Calculated properties

| compound | symmetry | system | functional | result | measured |
|---|---|---|---|---|---|
| WAlO4 | C2/m | +2% biaxial strain in the (100) plane | hybrid DFT (HSE06) | lattice constant a 8.931 Å; lattice constant b 5.829 Å; lattice constant c 4.647 Å; density 7.552 g/cm³; mean distance to the nearest neighbour 1.906 Å; shortest distance from W to its first shell of neighbours 1.907 Å | WAlO4 (C2/m): a = 9.069, b = 5.705, c = 4.541 Å (X-ray diffraction, on the paper's own axes); unstrained WAlO4 (C2/m): density 7.69 g/cm³ (single crystal) |
| TiSi2-type titanium digermanide | - | - | DFT (r2SCAN) | lattice constant a 5.044 Å; lattice constant b 8.623 Å; lattice constant c 8.736 Å; density 6.752 g/cm³; mean distance to the nearest neighbour 2.618 Å; shortest distance from Ge to its first shell of neighbours 2.618 Å | a = 8.611, b = 5.031, c = 8.789 Å (powder XRD, on the paper's own axes), density 6.69 g/cm³ (TiSi2 type, X-ray) |
| tetragonal AgSc₄Zr | P4/mmm, tetragonal | +0.8% biaxial strain in the (001) plane | DFT (r2SCAN) | lattice constant a 3.266 Å; lattice constant c 13.07 Å; density 4.515 g/cm³; mean distance to the nearest neighbour 3.076 Å; shortest distance from Zr to its first shell of neighbours 3.198 Å; longest distance from Zr to its first shell of neighbours 3.266 Å | - |
| tetragonal CrO₆W | P4/nmm, tetragonal | at 10 GPa | DFT (r2SCAN) | lattice constant a 5.071 Å; lattice constant c 7.789 Å; density 5.503 g/cm³; mean distance to the nearest neighbour 1.745 Å; shortest distance from O to its first shell of neighbours 1.612 Å; longest distance from O to its first shell of neighbours 1.840 Å | - |
| tetragonal NbO₆Pb₂Ta | P4/mmm, tetragonal | at 4 GPa | DFT (r2SCAN) | lattice constant a 4.031 Å; lattice constant c 8.075 Å; density 9.924 g/cm³; mean distance to the nearest neighbour 2.167 Å; shortest distance from O to its first shell of neighbours 1.991 Å; longest distance from O to its first shell of neighbours 2.046 Å | - |
| LaZn2GaAl | Imm2 | +0.5% biaxial strain in the (001) plane | DFT (r2SCAN) | lattice constant a 4.265 Å; lattice constant b 4.282 Å; lattice constant c 10.78 Å; density 6.180 g/cm³; mean distance to the nearest neighbour 2.667 Å; shortest distance from Al to its first shell of neighbours 2.557 Å | - |
| LaLuAsBi | R3m | - | DFT (r2SCAN) | lattice constant a 4.357 Å; lattice constant c 21.55 Å; density 8.403 g/cm³; mean distance to the nearest neighbour 3.014 Å; shortest distance from Bi to its first shell of neighbours 3.095 Å; longest distance from Bi to its first shell of neighbours 3.270 Å | - |
| Fe2YO | Imma | -0.5% uniaxial strain along [010] | DFT-PBEsol | lattice constant a 4.880 Å; lattice constant b 6.951 Å; lattice constant c 6.546 Å; density 6.478 g/cm³; mean distance to the nearest neighbour 1.996 Å; shortest distance from O to its first shell of neighbours 1.743 Å | - |
| Ta2W9Mo | P-3m1 | - | DFT (r2SCAN) | lattice constant a 4.503 Å; lattice constant c 11.08 Å; density 18.03 g/cm³; mean distance to the nearest neighbour 2.745 Å; shortest distance from Mo to its first shell of neighbours 2.730 Å; longest distance from Mo to its first shell of neighbours 2.750 Å | - |
| monoclinic SeSn₂TaTe₇V | Pm, monoclinic | at 4 GPa | r2SCAN+D3(BJ) | lattice constant a 7.203 Å; lattice constant b 3.683 Å; lattice constant c 11.84 Å; density 7.630 g/cm³; mean distance to the nearest neighbour 2.692 Å; shortest distance from Ta to its first shell of neighbours 2.732 Å | - |
| trigonal CaS₃Sn₂ | P3̄m1, trigonal | - | hybrid DFT (HSE06) | lattice constant a 4.095 Å; lattice constant c 10.10 Å; density 4.230 g/cm³; mean distance to the nearest neighbour 2.887 Å; shortest distance from Ca to its first shell of neighbours 2.864 Å; longest distance from Ca to its first shell of neighbours 2.864 Å | - |
| rhombohedral LiYbS₂ (lithium ytterbium sulfide) | R3̄m, rhombohedral | - | DFT-PBEsol | lattice constant a 3.792 Å; lattice constant c 18.16 Å; density 5.380 g/cm³; mean distance to the nearest neighbour 2.660 Å | a = 3.808 Å (tabulated as the in-plane octahedron edge) |